PBEsol gives the (110) surface of ScInN2 (P4/mmm) (9.1 Å film) an electron affinity of 3.75 eV.
PBE+rVV10L gives a carbon-on-nitrogen substitution (next to 6 Al) in ordered Al0.75Ga0.25N (Pm-3m) (1/16 substitution) a calculated widest gap near the Fermi level of 1.533 eV and a calculated gap between filled and empty levels of 0.000 eV. When Al0.75Ga0.25N (alloy, wurtzite, P63mc) is measured, the band gap is 5.25 eV (film, 300 K, deep-UV photoluminescence).